{"compound": "NbWGe2Si2", "space_group": "C2/m", "system": "+0.8% biaxial strain in the (001) plane", "method": "DFT (r2SCAN)", "cell length a [Å]": 8.836, "b [Å]": 3.326, "cell length c [Å]": 6.585, "crystallographic density Dx [g/cm^3]": 8.850, "average nearest-neighbor distance ⟨dNN⟩ [Å]": 2.677, "shortest Nb nearest-neighbour distance [Å]": 2.728}
{"compound": "tetragonal titanium cobalt nickel germanide TiCoNi2Ge2", "space_group": "P4mm, No. 99", "method": "DFT-PBEsol", "cell length a [Å]": 3.576, "cell length c [Å]": 6.050, "crystallographic density Dx [g/cm^3]": 7.929, "average nearest-neighbor distance ⟨dNN⟩ [Å]": 2.396}
{"compound": "monoclinic Ru-Ni-Cu compound Ru2NiCu5", "space_group": "C2/m, No. 12", "system": "at 5 GPa", "method": "DFT (r2SCAN)", "cell length a [Å]": 5.413, "b [Å]": 8.483, "cell length c [Å]": 4.853, "crystallographic density Dx [g/cm^3]": 10.14, "average nearest-neighbor distance ⟨dNN⟩ [Å]": 2.427, "shortest Ni nearest-neighbour distance [Å]": 2.427}
{"compound": "rhombohedral niobium titanium tantalum carbide Nb2TiTa2C5", "space_group": "R3m, No. 160", "method": "DFT (r2SCAN)", "cell length a [Å]": 3.149, "cell length c [Å]": 38.48, "crystallographic density Dx [g/cm^3]": 9.886, "average nearest-neighbor distance ⟨dNN⟩ [Å]": 2.216, "shortest C nearest-neighbour distance [Å]": 2.188, "longest center-to-vertex distance in the C coordination polyhedron [Å]": 2.250}
{"compound": "cubic ordered Ta0.5Nb0.5W0.5Mo0.5", "space_group": "F-43m, No. 216", "method": "DFT (r2SCAN)", "cell length a [Å]": 6.446, "crystallographic density Dx [g/cm^3]": 13.73, "average nearest-neighbor distance ⟨dNN⟩ [Å]": 2.791, "shortest Ta nearest-neighbour distance [Å]": 2.791, "longest center-to-vertex distance in the Ta coordination polyhedron [Å]": 2.791, "lab value": "Ta0.5Nb0.5W0.5Mo0.5 (bcc, Im-3m): density = 13.7 g/cm³"}
{"compound": "orthorhombic C2Ge2Sn", "space_group": "Ima2, No. 46", "method": "DFT (r2SCAN)", "cell length a [Å]": 2.643, "b [Å]": 6.450, "cell length c [Å]": 19.30, "crystallographic density Dx [g/cm^3]": 5.813, "average nearest-neighbor distance ⟨dNN⟩ [Å]": 1.944}
{"compound": "monoclinic bismuth gallium aluminum nitride BiGa2AlN4", "space_group": "C2, No. 5", "method": "hybrid DFT (HSE06)", "cell length a [Å]": 6.713, "b [Å]": 9.253, "cell length c [Å]": 4.746, "crystallographic density Dx [g/cm^3]": 6.875, "average nearest-neighbor distance ⟨dNN⟩ [Å]": 1.989}
{"compound": "tetragonal rubidium sodium lanthanum fluoride Rb2NaLaF6", "space_group": "I4/m, No. 87", "method": "DFT-PBEsol", "cell length a [Å]": 6.336, "cell length c [Å]": 9.227, "crystallographic density Dx [g/cm^3]": 4.006, "average nearest-neighbor distance ⟨dNN⟩ [Å]": 2.414}
{"compound": "orthorhombic Pt-Pd compound PtPd7", "space_group": "Cmmm, No. 65", "system": "-1.5% uniaxial strain along [001]", "method": "DFT (r2SCAN)", "cell length a [Å]": 5.558, "b [Å]": 11.14, "cell length c [Å]": 3.871, "crystallographic density Dx [g/cm^3]": 13.02, "average nearest-neighbor distance ⟨dNN⟩ [Å]": 2.757, "shortest Pd nearest-neighbour distance [Å]": 2.755}
{"compound": "monoclinic Ag-Cu-Al-In compound Ag6Cu3AlIn2", "space_group": "C2/m, No. 12", "method": "DFT-PBEsol", "cell length a [Å]": 9.865, "b [Å]": 5.629, "cell length c [Å]": 6.884, "crystallographic density Dx [g/cm^3]": 9.509, "average nearest-neighbor distance ⟨dNN⟩ [Å]": 2.748, "angle between the a and c axes of the conventional cell [deg]": 90.85}
{"compound": "rhombohedral thallium manganese tin fluoride Tl4MnSnF12", "space_group": "R-3m, No. 166", "system": "+0.5% biaxial strain in the (0001) plane", "method": "DFT (r2SCAN)", "cell length a [Å]": 6.081, "cell length c [Å]": 29.40, "crystallographic density Dx [g/cm^3]": 6.451, "average nearest-neighbor distance ⟨dNN⟩ [Å]": 2.140, "shortest Tl nearest-neighbour distance [Å]": 2.976, "longest center-to-vertex distance in the Tl coordination polyhedron [Å]": 3.079}
{"compound": "tetragonal Be2Cd3SSe4", "space_group": "I-4m2, No. 119", "method": "hybrid DFT (HSE06)", "cell length a [Å]": 3.938, "cell length c [Å]": 29.64, "crystallographic density Dx [g/cm^3]": 5.081, "average nearest-neighbor distance ⟨dNN⟩ [Å]": 2.437, "shortest Se nearest-neighbour distance [Å]": 2.288, "longest center-to-vertex distance in the Se coordination polyhedron [Å]": 2.616}
{"compound": "rhombohedral Zr-Nb-Fe-Co compound ZrNbFe3Co", "space_group": "R3m, No. 160", "method": "DFT-PBEsol", "cell length a [Å]": 4.741, "cell length c [Å]": 11.96, "crystallographic density Dx [g/cm^3]": 8.784, "average nearest-neighbor distance ⟨dNN⟩ [Å]": 2.514}
{"compound": "tetragonal Nb-Ni compound NbNi8", "space_group": "I4/mmm, No. 139", "method": "DFT-PBEsol", "cell length a [Å]": 7.481, "cell length c [Å]": 3.542, "crystallographic density Dx [g/cm^3]": 9.422, "average nearest-neighbor distance ⟨dNN⟩ [Å]": 2.454, "shortest Nb nearest-neighbour distance [Å]": 2.518, "longest center-to-vertex distance in the Nb coordination polyhedron [Å]": 2.526}
{"compound": "rhombohedral niobium vanadium carbide Nb3VC3", "space_group": "R3m, No. 160", "method": "DFT (r2SCAN)", "cell length a [Å]": 3.102, "cell length c [Å]": 29.89, "crystallographic density Dx [g/cm^3]": 7.312, "average nearest-neighbor distance ⟨dNN⟩ [Å]": 2.154}
{"compound": "D019 Co3Mo", "method": "DFT (r2SCAN)", "cell length a [Å]": 5.049, "cell length c [Å]": 4.116, "crystallographic density Dx [g/cm^3]": 9.967, "average nearest-neighbor distance ⟨dNN⟩ [Å]": 2.482, "lab value": "a = 5.125, c = 4.113 Å (quoted from experiment)"}
{"compound": "tetragonal lanthanum iridium palladium antimonide LaIrPdSb2", "space_group": "P4/nmm, No. 129", "system": "-3% uniaxial strain along [001]", "method": "DFT (r2SCAN)", "cell length a [Å]": 4.694, "cell length c [Å]": 10.12, "crystallographic density Dx [g/cm^3]": 10.14, "average nearest-neighbor distance ⟨dNN⟩ [Å]": 2.783, "shortest Ir nearest-neighbour distance [Å]": 2.578, "longest center-to-vertex distance in the Ir coordination polyhedron [Å]": 2.615}
{"compound": "monoclinic C4OS5", "space_group": "Pc, No. 7", "system": "at 2 GPa", "method": "r2SCAN+D3(BJ)", "cell length a [Å]": 3.727, "b [Å]": 10.34, "cell length c [Å]": 8.548, "crystallographic density Dx [g/cm^3]": 2.313, "average nearest-neighbor distance ⟨dNN⟩ [Å]": 1.530, "lab value": "C4OS5 (Pc): a = 3.964, b = 11.021 Å (single crystal, 294 K, single-crystal X-ray diffraction, on the paper's own axes)"}
{"compound": "monoclinic Ru-Ni-Cu compound RuNi2Cu3", "space_group": "Pm, No. 6", "system": "+1% biaxial strain in the (010) plane", "method": "DFT (r2SCAN)", "cell length a [Å]": 4.438, "b [Å]": 2.508, "cell length c [Å]": 6.288, "crystallographic density Dx [g/cm^3]": 9.705, "average nearest-neighbor distance ⟨dNN⟩ [Å]": 2.499, "shortest Ni nearest-neighbour distance [Å]": 2.484}
{"compound": "monoclinic Pt-Cu-Al compound Pt2CuAl", "space_group": "P2/m, No. 10", "system": "-1% uniaxial strain along [001]", "method": "DFT (r2SCAN)", "cell length a [Å]": 4.388, "b [Å]": 2.886, "cell length c [Å]": 4.779, "crystallographic density Dx [g/cm^3]": 14.10, "average nearest-neighbor distance ⟨dNN⟩ [Å]": 2.612, "shortest Pt nearest-neighbour distance [Å]": 2.612}
{"compound": "tetragonal Nb-W compound NbW7", "space_group": "P4/mmm, No. 123", "system": "at 16 GPa", "method": "DFT (r2SCAN)", "cell length a [Å]": 4.431, "cell length c [Å]": 6.255, "crystallographic density Dx [g/cm^3]": 18.66, "average nearest-neighbor distance ⟨dNN⟩ [Å]": 2.709, "shortest W nearest-neighbour distance [Å]": 2.706, "longest center-to-vertex distance in the W coordination polyhedron [Å]": 2.717}
{"compound": "trigonal ordered In0.5Ga0.25Al0.25P", "space_group": "P3m1, No. 156", "method": "DFT-PBEsol", "cell length a [Å]": 3.994, "cell length c [Å]": 13.18, "crystallographic density Dx [g/cm^3]": 4.105, "average nearest-neighbor distance ⟨dNN⟩ [Å]": 2.422}
{"compound": "Ba4NiBiO8", "space_group": "Cmmm", "system": "+3% uniaxial strain along [001]", "method": "DFT (r2SCAN)", "cell length a [Å]": 5.779, "b [Å]": 13.20, "cell length c [Å]": 5.975, "crystallographic density Dx [g/cm^3]": 6.889, "average nearest-neighbor distance ⟨dNN⟩ [Å]": 2.205, "shortest O nearest-neighbour distance [Å]": 1.952}
{"compound": "monoclinic Cd2SSe3Te2Zn4", "space_group": "Cm, No. 8", "system": "-2% biaxial strain in the (001) plane", "method": "hybrid DFT (HSE06)", "cell length a [Å]": 21.41, "b [Å]": 4.128, "cell length c [Å]": 7.358, "crystallographic density Dx [g/cm^3]": 5.449, "average nearest-neighbor distance ⟨dNN⟩ [Å]": 2.477, "shortest S nearest-neighbour distance [Å]": 2.323}